DFT results

DFT-PBE run on NiGa2O4 in R3m, +2.25% strain applied along the [0001] axis finished: largest spin moment on one atom = 1.490 μB, energy relative to the unstrained cell = 3.631 meV/atom, uniaxial stress, positive in tension = 5.097 GPa
DFT-r2SCAN run on LiV5Cu6O12 in C2 finished: largest spin moment on one atom = 1.940 μB
PBE+U run on Sr6Mn3SnO14 in Amm2 finished: largest spin moment on one atom = 3.270 μB
DFT-r2SCAN run on NaMnS2O8 in P321 finished: largest spin moment on one atom = 4.120 μB
revPBE run on In2MnSnTe4 in I-42m finished: largest spin moment on one atom = 4.042 μB
DFT-PBE run on V3Mn2SbAs3 in P2/m finished: largest spin moment on one atom = 2.480 μB
PBE+U run on Cs2BaV4O12 in P4/mmm finished: largest spin moment on one atom = 0.000 μB
revPBE run on Fe2TiO5 in Cmc21, -1.5% strain applied along the [100] axis finished: largest spin moment on one atom = 3.963 μB
DFT-r2SCAN run on LaMn2O4 in C2/c finished: largest spin moment on one atom = 4.410 μB
PBEsol+U run on VO in R-3m, under uniaxial strain of +1% in the [0001] direction, other dimensions fixed finished: largest spin moment on one atom = 2.540 μB
DFT-PBE run on Bi2AlFeO6 in R3, at the lattice parameters of Bi2RuFeO6 finished: largest spin moment on one atom = 3.947 μB
PBE+U run on Mn2Mo2O7 in Fdd2 finished: largest spin moment on one atom = 4.600 μB
DFT-PBE run on NaMnAsO4 in Pnma (remark: not the ground state) finished: largest spin moment on one atom = 4.101 μB
DFT-PBE run on CuAlCr4S8 in F-43m, +2% uniaxial strain along [111], other dimensions held finished: largest spin moment on one atom = 2.921 μB, energy relative to the unstrained cell = 3.148 meV/atom, uniaxial stress, positive in tension = 3.018 GPa; vs measured: unstrained CuAlCr4S8 (F-43m): ordered moment 2.2 μB (for Cr, 2 K, powder neutron diffraction)
WC run on EuPdNiAs2 in P4/nmm, on the lattice of EuPdPtAs2 finished: largest spin moment on one atom = 6.677 μB
SCAN run on 1T-Li2MnO2, under uniaxial strain of +1.5% in the [0001] direction, other dimensions fixed finished: largest spin moment on one atom = 4.515 μB
DFT-r2SCAN run on Sr3V2ReO9 in C2 finished: largest spin moment on one atom = 1.500 μB
DFT-PBE run on ordered ReSe0.5Te1.5 in P3m1 (remark: doubtful) finished: largest spin moment on one atom = 0.757 μB
DFT-PBEsol run on Mn3Sn in P63/mmc finished: largest spin moment on one atom = 1.657 μB; vs measured: ordered moment 3 μB (for Mn, by neutron diffraction)
mBJ run on LiFeS2O8 in C2/m, under biaxial strain of +1.5% in the (100) plane finished: largest spin moment on one atom = 4.241 μB; vs measured: unstrained LiFeS2O8 (P21/c): ordered moment 4.33 μB (for Fe, 1.85 K, neutron powder diffraction)
PBEsol+U run on H4FeO2Cl2 in C2/m, +1.5% biaxial strain in the (010) plane finished: largest spin moment on one atom = 3.776 μB
DFT-r2SCAN run on KMnSe2O8 in P-1 finished: largest spin moment on one atom = 3.770 μB
PBE+U run on Ag4CoO3 in Cc finished: largest spin moment on one atom = 2.600 μB
DFT-HSE06 run on VTaO2Se2 in Cmmm finished: largest spin moment on one atom = 1.992 μB